Nb-Ga compound NbGa in #11 by AM05 => volume 16.3 Å³ per atom
Ca-Pt-Zn compound Ca2Pt3Zn in #166 by HSE06 hybrid DFT => volume 18.6 Å³ per atom
Mg-Hg-Rh-Ni compound MgHg3RhNi in #12, under 8 GPa by r²SCAN+rVV10 => volume 18.3 Å³ per atom
BaBi2O6 in P-31m by DFT-LDA => volume 16.9 Å³ per atom
ScLa2 in C2/c by DFT (PBEsol) => volume 30.8 Å³ per atom
In6NP4As in #146, +1% (0001) biaxial strain by r2SCAN meta-GGA => volume 24.4 Å³ per atom
BaAg2SnS2Se2 in C2, -1% biaxial strain in the (001) plane by TM => volume 25.7 Å³ per atom
HfTaNb7 in Cm by HSE06 hybrid DFT => volume 18.3 Å³ per atom
LiNO2 in #38 by LAK => volume 11.8 Å³ per atom
Ir-Ni compound IrNi in #123 by r2SCAN meta-GGA => volume 12.4 Å³ per atom
LiAg3In2Cl6 in C2 by DFT (PBEsol) => volume 23.6 Å³ per atom
BaAuAgGe2 (barium gold silver germanide) in #22 by r2SCAN meta-GGA => volume 22.8 Å³ per atom
ordered Mg0.75Zn0.25Se in #166, under 10 GPa by mBEEF => volume 17.8 Å³ per atom
TaWInC (tantalum tungsten indium carbide) in #187 by HSE06 hybrid DFT => volume 15.1 Å³ per atom
ZnIn3SbTe4 in #1 by HSE06 hybrid DFT => volume 34.9 Å³ per atom
HfSe2 (hafnium selenide) in #70 by SG4 => volume 24.7 Å³ per atom
LiAgB2S4 in #82 by DFT (PBEsol) => volume 15.1 Å³ per atom
BaLa2ZnS5 (barium lanthanum zinc sulfide) in #140 by SG4 => volume 23.1 Å³ per atom [experiment: volume = 24.20 Å³/atom (diffraction)]
ZrAu in P4/mmm by N12 => volume 19.2 Å³ per atom
MgCd2WN4 (magnesium cadmium tungsten nitride) in #121 by DFT (PBEsol) => volume 14.3 Å³ per atom
ordered Si0.5Ge0.375Sn0.125 in #156 by SCAN => volume 22.7 Å³ per atom
Ba2AgO4 in I4/mmm by DFT-LDA => volume 15.2 Å³ per atom
2H-WTe2, under uniaxial strain of -0.8% in the [0001] direction by vdW-DF-cx => volume 24.9 Å³ per atom
Mg4Pb2Se5S in #12 by MACE-MPA-0+D3(BJ) (machine-learned potential) => volume 22.4 Å³ per atom